| crystal | symmetry | system | theory | remark | result | lab value |
|---|---|---|---|---|---|---|
| ZnInF5 | C2/c | - | HSE06 | - | E_form -2.55 eV per atom | - |
| Li2ZrGeN2O2 | Pmm2 | - | r2SCAN | - | max. Γ phonon freq. (computed cell) 703.9 1/cm | - |
| Ti3Sn2S5Se5 | P3m1 | - | rVV10 | - | lowest zone-centre optic mode frequency (negative when imaginary) -60.46 1/cm | - |
| Ag2CaCl4 | C2/m | - | G0W0+BSE | - | EB of the lowest-lying direct exciton 0.908 eV; lowest bright exciton energy 3.628 eV; n_BSE(589 nm) 1.901 | - |
| Ga4AlAs5 | I-4 | - | PET-OMAD-S (machine-learned potential) | without LO-TO splitting | highest-frequency Γ mode without LO–TO splitting 336 1/cm | - |
| MnHfN2 | P3m1 | - | r2SCAN | doubtful: a missing or small moment may come from starting with too little spin, or none | volume 10.9 Å3/atom | - |
| Li2AlGaSe4 | I-4 | - | r2SCAN | - | static dielectric constant κ 7.5 | - |
| PdAuIn2 | P4/mmm | - | LDA | - | calculated band-gap energy 0.00 eV | - |
| AgAuICl | Cm | - | evGW@r2SCAN | - | calculated Eg^dir 4.183 eV | - |
| LaPdIn2 | Fm-3m | - | r2SCAN | - | volume 23.5 Å3/atom | LaPdIn2 (Cmcm): volume 23.24 Å³/atom (diffraction) |
| L12 Pt3Ag | Pm-3m | +2.4% biaxial strain in the (001) plane | WC | - | density of electronic states g(E) within roughly 0.2 eV on either side of the Fermi level 0.935 states/eV per atom; average Fermi velocity 4.100 10⁵ m/s | - |
| Mg4IrCu3 | P4/mmm | - | r2SCAN | - | calculated band-gap energy 0.00 eV | - |
| NaScRuH6 | F-43m | - | PET-OMAD-S (machine-learned potential) | - | bulk modulus B 72 GPa | - |
| KBC | P63/mmc | - | LAK | - | E_form 0.14 eV per atom | - |
| HfRh2Cu | P4/mmm | - | HSE12 | without LO-TO splitting | highest-frequency Γ mode without LO–TO splitting 220 1/cm | - |
| L12 Pt3In | Pm-3m | (111) biaxial strain, ε∥ = +1.6%, ε⊥ = 0 | PBEsol | - | lowest zone-centre optic mode frequency (negative when imaginary) 91.31 1/cm | - |
| NaTlTe2 | R-3m | - | revTPSS | - | density of electronic states g(E) within roughly 0.2 eV on either side of the Fermi level 0.477 states/eV per atom; average Fermi velocity 3.367 10⁵ m/s | - |
| SnTeS4 | C2/m | - | LDA | - | E_form -0.27 eV per atom | - |
| WCo2 | Cmcm | - | PBEsol | - | density of electronic states g(E) within roughly 0.2 eV on either side of the Fermi level 1.020 states/eV per atom | - |
| CdAs2 | I4122 | -2.4% uniaxial strain along [110] | M06-HF | - | calculated Eg^dir 5.324 eV | - |
| ScNb2Mg | P4/mmm | - | HSE06 | doubtful: the average over energy may be far from the value at the Fermi level itself, and can even change the other way | density of electronic states g(E) within roughly 0.2 eV on either side of the Fermi level 0.854 states/eV per atom | - |
| Nb2VAlN2 | Imm2 | - | PBEsol | without LO-TO splitting | highest-frequency Γ mode without LO–TO splitting 681 1/cm | - |
| Mg4SSe3 | Pm-3m | +1.6% uniaxial strain along [110], other dimensions held | HSE06 | - | calculated band-gap energy 2.67 eV | - |
| Cs2KRbAu2P2 | Pm | at 4 GPa | evGW@r2SCAN | - | calculated band-gap energy 1.58 eV | - |
| CaTiV2O8 | I-4m2 | - | PBEsol | - | me* 1.03 m₀ | - |
| YHfNbO6 | P-31c | keeping the LaHfNbO6 lattice | HSE06 | - | calculated band-gap energy 5.08 eV | - |
| La4GaPS2 | P2/m | - | r2SCAN+SOC | - | E_form -1.82 eV per atom | - |
| Al2PSb | I-42d | - | HSE06 | - | E_form -0.47 eV per atom | - |
| SrCoRuGe2 | I-4m2 | - | r2SCAN | - | density ρ 7.089 g/cm^3; ⟨dNN⟩ 2.564 Å; unit-cell parameter a 4.151 Å; unit-cell parameter c 10.68 Å; ⟨dNN⟩ (Co site, 4-fold coordination) 2.381 Å | - |
| CsRbOsO2F4 | Cm | -3% isotropic strain within the (001) plane | MS2 | - | calculated band-gap energy 1.62 eV | - |
| TiO2 (titania) | Pna21 | ε_[010] = +2%, uniaxial | r2SCAN | - | volume 24.3 Å3/atom | unstrained TiO2 (P42/mnm): volume 10.38 Å³/atom (diffraction) |
| BeCu2SiS4 | I-42m | +3% isotropic strain within the (100) plane | PBEsol | - | volume 16.6 Å3/atom | - |